Computed values

formula & space group & case & expt. & method & remark & result \\
\hline
CuO & P4$_{2}$/mmc, tetragonal & -2.4% uniaxial strain along [100] & unstrained CuO (monoclinic tenorite, C2/c): highest zone-centre phonon 633.5 cm⁻¹ (powder, in situ Raman) & PET-MAD-S 1.6 (machine-learned potential) & without LO-TO splitting & top zone-centre optical mode 542 cm-1 \\
GaSb & Fm$\bar{3}$m, cubic & - & - & LDA & - & mean atomic volume 22 Å^3/atom \\